Computed values

We ran DFT (PBE) on trigonal Zr3CN2 [P-3m1] and found that its density of states within about 0.2 eV of the Fermi level is 0.298 states/eV per atom. When gamma-cuprous bromide is calculated with DFT (LDA), the volume is 21.3 Å³/atom. In experiments on CuBr (F-43m), the volume is 23.03 Å³/atom (diffraction). When trigonal Hf4ZrS2Se8 [P-3m1] (at 1.5 GPa) is calculated with PBE+D3(BJ) (remark: doubtful: the gap is so narrow that the bands may be crossed or inverted), the computed band gap is 0.10 eV. We ran rev-vdW-DF2 on tetragonal AgSn2SbBr8 [P4mm] (remark: doubtful) and found that its density of states within about 0.4 eV of the Fermi level is 0.182 states/eV per atom. When cubic CuCr4VS8 [F-43m] (-1.5% biaxial strain in the (001) plane) is calculated with MACE-MPA-0 (machine-learned potential) (remark: not the ground state), the energy relative to the unstrained cell is 2.681 meV/atom and the mean in-plane stress, positive in tension is -1.619 GPa. We ran SevenNet-0+D3(BJ) (machine-learned potential) on tetragonal HfZrTi2O8 [I-4] and found that its volume is 10.7 Å³/atom. We ran WC on a sheet of CaH4ZnO4 (-1% biaxial strain in its plane) and found that its ionization potential is 4.35 eV. We ran HSE03 on Pb3SnTi2O9 [P4mm] (-0.5% biaxial strain in the (001) plane) and found that its computed smallest direct gap is 3.280 eV. We ran GFN1-xTB (tight binding) on SiGe [I-4m2] and found that its lowest optical phonon at the zone centre (negative if imaginary) is 72.42 cm⁻¹. When tetragonal La2ReO5 [I4/m] (-0.5% uniaxial strain along [110]) is calculated with PET-OMAD-S (machine-learned potential), the energy relative to the unstrained cell is 0.209 meV/atom and the uniaxial stress, positive in tension is -0.891 GPa. We ran DFT (PBEsol) on rhombohedral ordered CdSe0.5Te0.5 [R-3m] (-1.2% biaxial strain in the (0001) plane) and found that its density of states within about 0.2 eV of the Fermi level is 0.293 states/eV per atom, its mean Fermi velocity is 5.251 10⁵ m/s, its energy relative to the unstrained cell is 2.158 meV/atom and its mean in-plane stress, positive in tension is -1.100 GPa. When CdInGaSe4 [I-4] (-4.5% biaxial strain in the (110) plane, other dimensions held) is calculated with DFT (PBEsol), the hole mass (harmonic mean over directions) is 0.184 m_e, the energy relative to the unstrained cell is 33.73 meV/atom and the mean in-plane stress, positive in tension is -5.087 GPa. We ran PET-OMat-S (machine-learned potential) on tetragonal zinc tetraphosphide [P41212] and found that its volume is 18.6 Å³/atom. We ran DFT (LDA) on cubic PbCNi3 [Pm-3m] (on the lattice of MgCNi3) and found that its density of states within about 0.2 eV of the Fermi level is 0.520 states/eV per atom, its shear modulus (Hill average) is 83.07 GPa, its Young's modulus (Hill average) is 229.1 GPa, its elastic constant C11 is 504.0 GPa, its elastic constant C12 is 222.2 GPa and its elastic constant C44 is 57.47 GPa. We ran rigid-ion Morse (force field) on LiNbO3-type magnesium metatitanate (remark: without LO-TO splitting) and found that its highest zone-center phonon is 822 cm-1. In experiments on MgTiO3 (R-3), the highest zone-centre phonon is 714 cm⁻¹ (powder, 293 K, Raman spectroscopy). We ran DFT (PBEsol) on orthorhombic FeCoNi [Imm2] and found that its density of states within about 0.2 eV of the Fermi level is 1.140 states/eV per atom, its mean Fermi velocity is 2.472 10⁵ m/s, its spin polarisation near the Fermi level is -67.42 % and its largest spin moment on one atom is 2.495 μB. We ran DFT (r2SCAN) on Zr2Ti3N5 [C2/m] (at 3 GPa) and found that its volume is 10.5 Å³/atom. When orthorhombic Ta2Nb2C2TeS [Pmm2] (+1% uniaxial strain along [010]) is calculated with revPBE, the computed band gap is 0.00 eV. We ran DFT (r2SCAN) on rock-salt germanium monosulfide and found that its computed band gap is 0.00 eV. Measurements on GeS (Pnma) find a band gap of 1.8 eV (300 K). We ran PBE+D3(BJ) on tetragonal BaAuTeF [P4/nmm] and found that its hole mass (harmonic mean over directions) is 0.404 m_e. When trigonal Pb6SeS2Te3 [P31m] is calculated with DFT (PBEsol), the lowest optical phonon at the zone centre (negative if imaginary) is -39.43 cm⁻¹. We ran DFT (PBEsol) on rhombohedral MgSi2 [R-3m] (+0.8% uniaxial strain along [0001]) and found that its volume is 19.1 Å³/atom. We ran DFT (PBE) on tetragonal Ta3VS10 [P4mm] and found that its magnetic moment is 0.07 μB/atom. We ran PET-OMat-S (machine-learned potential) on GaCo6InN2 [P4/mmm] and found that its volume is 10.9 Å³/atom. When monoclinic W2V2S3Se5 [Pm] is calculated with PBE+D3(BJ) (remark: doubtful), the density of states within about 0.4 eV of the Fermi level is 0.487 states/eV per atom. We ran rev-vdW-DF2 on half-Heusler TiNiSi and found that its electron effective mass is 0.86 m_e. When monoclinic WMoSSe3 [Cm] (+5.4% shear strain between [010] and [100]) is calculated with PBE+D3(BJ), the lowest optical phonon at the zone centre (negative if imaginary) is 107.2 cm⁻¹, the mean electronic relative permittivity is 13.61 and the long-wavelength refractive index (mean over directions) is 3.690. When cubic Sc3PbC [Pm-3m] (+1.5% biaxial strain in the (001) plane, other dimensions held) is calculated with optB88-vdW, the density of states within about 0.2 eV of the Fermi level is 0.551 states/eV per atom. We ran DFT (PBE) on rhombohedral cadmium metastannate [R32] and found that its lattice constant a is 5.652 Å, its lattice constant c is 14.63 Å, its density is 6.871 g/cm³, its mean distance to the nearest neighbour is 2.139 Å, its shortest distance from Cd to its first shell of neighbours is 2.226 Å and its longest distance from Cd to its first shell of neighbours is 2.512 Å. When CdSnO3 (perovskite type, Pnma) is measured, the density is 7.615 g/cm³ (X-ray cell volume). We ran MACE-MPA-0 (machine-learned potential) on MgCo7O8 [P3m1] (+0.75% uniaxial strain along [0001]) (remark: not the ground state) and found that its volume is 12.4 Å³/atom. When trigonal VPbSSe3 [P3m1] is calculated with DFT (LDA), the density of states within about 0.2 eV of the Fermi level is 0.642 states/eV per atom, the spin polarisation near the Fermi level is 50.01 % and the largest spin moment on one atom is 1.191 μB. When hexagonal CrAl5 [P6322] (+1.5% biaxial strain in the (0001) plane, other dimensions held) is calculated with MACE-MPA-0 (machine-learned potential), the energy relative to the unstrained cell is 4.065 meV/atom and the mean in-plane stress, positive in tension is 2.815 GPa.